Simulation summary

## CuAl2 (copper dialuminide) (P-62m, hexagonal)
DFT-r2SCAN results
cell volume per atom: 14.2 Å³/atom
experimental value: CuAl2 (I4/mcm): volume = 14.96 Å³/atom (diffraction)

## Rb(AsF3)(BF4) (P-1)
DFT-r2SCAN results
cell volume per atom: 17.3 Å³/atom

## CuPd6Y2Lu7 (C2/m, monoclinic)
DFT-r2SCAN results
cell volume per atom: 22.4 Å³/atom

## SrBa2Cl6 (P-62m, hexagonal)
r²SCAN+rVV10 results
cell volume per atom: 27.3 Å³/atom

## BaBe2P2O8 (P21/c, monoclinic)
DFT-r2SCAN results
cell volume per atom: 12.4 Å³/atom

## CaLiGe2 (Pnma, orthorhombic)
DFT-r2SCAN results
cell volume per atom: 21.0 Å³/atom
experimental value: volume = 21.35 Å³/atom (diffraction)

## TcMoTe2 (Pm, monoclinic)
r²SCAN+rVV10 results
cell volume per atom: 26.5 Å³/atom

## Co4LuLa (F-43m, cubic)
DFT-r2SCAN results
cell volume per atom: 15.6 Å³/atom

## TiGeSi (Cmcm, orthorhombic)
DFT-r2SCAN results
cell volume per atom: 15.1 Å³/atom

## InCdLiO3 (C2/m, monoclinic)
DFT-r2SCAN results
cell volume per atom: 11.8 Å³/atom

## NiTiMg2H6 (P4/mmm, tetragonal)
r²SCAN+rVV10 results
cell volume per atom: 8.0 Å³/atom

## PdNaRbO2 (P21/m, monoclinic)
DFT-r2SCAN results
cell volume per atom: 15.3 Å³/atom

## CdTcZr2 (P4/mmm, tetragonal)
DFT-r2SCAN results
cell volume per atom: 19.8 Å³/atom

## TiAgO2F (Ima2, orthorhombic)
optB86b-vdW results
cell volume per atom: 11.7 Å³/atom

## Cd2AsCl2 (C2/m)
r²SCAN+rVV10 results
cell volume per atom: 25.5 Å³/atom
experimental value: Cd2AsCl2 (P21/c): volume = 25.63 Å³/atom (diffraction)

## Na2ThTi3O9 (Pnma)
DFT-r2SCAN results
cell volume per atom: 11.3 Å³/atom